First-principles data

| Crystal | Space group | System | experimental value | Method | Remark | Net moment [μB per atom] |
|---|---|---|---|---|---|---|
| EuLa₂Ga₃ | #123 | - | - | HSE | - | 1.20 |
| VS₂ (vanadium disulfide) | #166 | -0.8% equibiaxial strain in (0001) | - | r2SCAN+rVV10 | - | 0.25 |
| Mn₂AuGe | #123 | - | - | HSE03 | - | 2.17 |
| Hf₂VRu | #123 | - | - | HSE | not the ground state | 0.74 |
| CuAl2-type iron digermanide | - | under 3 GPa | - | LAK | - | 0.58 |
| AgCo₇ | #123 | - | - | GGA-PBEsol | doubtful: two programs disagree under PBEsol | 1.42 |
| Gd₃GaO₆ | #146 | - | - | HSE | - | 2.10 |
| LuNiF₆ | #148 | - | - | PBEsol+SOC | - | 0.13 |
| VSn₃S₅Se₃ | #6 | - | - | rVV10 | - | 0.05 |
| VZr₂ | #191 | - | - | r2SCAN+SOC | - | 0.44 |
| ScVF6 | Fm-3m | - | - | vdW-DF-cx | - | 0.25 |
| L12 CoPt₃ | - | +3% equibiaxial strain in (001) | unstrained Co0.25Pt0.75 (Pm-3m): saturation moment per atom = 0.7 μB | r2SCAN+rVV10 | doubtful: the run may have ended in a false, metastable or unconverged electronic or spin state | 0.85 |